Simulation summary

- orthorhombic ordered Ge0.5Si0.5O2 (Cmmm): LAK volume 8.7 A^3/atom
- monoclinic intermetallic MnIr5 (P2/m): revTPSS DOS within ~0.4 eV of E_F 0.918 states/eV per atom, degree of spin polarisation around E_F 21.66 %, largest local spin magnetic moment μ_spin 2.778 Bohr magnetons
- orthorhombic intermetallic W5Ag (Cmmm), (001)-plane biaxial strain: -2%: DFT (r2SCAN) volume 15.8 A^3/atom
- LiZrRhPb (F-43m): BEEF-vdW modulus of rigidity (Hill average) 49.96 GPa, VRH Young's modulus 130.0 GPa, elastic stiffness c11 151.6 GPa, elastic stiffness c12 87.24 GPa, elastic stiffness c44 67.06 GPa
- tetragonal intermetallic ScLa (P4/nmm): DFT-LDA volume 27.5 A^3/atom
- orthorhombic B3N2P (C222), under an applied pressure of 6 GPa: LC-ωPBE theoretical minimum direct band gap 7.474 eV
- rhombohedral intermetallic Ti2Mn2Ru (R-3m): DFT (r2SCAN) (remark: doubtful) formation energy -0.22 eV per atom
- cubic strontium magnesium nitride Sr3MgN (Pm-3m): hybrid DFT (HSE06) (remark: without LO-TO splitting) maximum zone-center phonon frequency (no LO-TO splitting) 195 cm-1
- trigonal Sn3SSe5 (P3m1): DSH theoretical minimum direct band gap 1.878 eV; vs experiment: Sn3SSe5 (alloy, P-3m1): optical gap 1.41 eV (300 K, piezoreflectance)
- orthorhombic GaBNP (Pmc21): LAK volume 12.1 A^3/atom
- orthorhombic ZnGeO3 (zinc metagermanate) (Amm2), +2.4% uniaxial deformation along [010], cell otherwise fixed: r²SCANh theoretical minimum direct band gap 2.957 eV
- monoclinic ordered Al2Se1.5S0.5Te (C2): DFT (r2SCAN) formation energy -0.70 eV per atom
- Au3TaSe2Te2 (Cmm2): DFT (PBEsol) m_e* 0.23 m_e
- Cu3Au-type CdPt3, keeping the Pt3Ag lattice: hybrid DFT (HSE06) theoretical E_g 0.00 eV
- cubic palladium indium fluoride PdIn2F6 (Fm-3m): DFT (r2SCAN) formation energy -1.67 eV per atom
- 1T-HfSe2 (P-3m1): PET-OMAD-S+D3(BJ) (machine-learned potential) lowest ω_opt(Γ) (< 0 if imaginary) 107.1 cm-1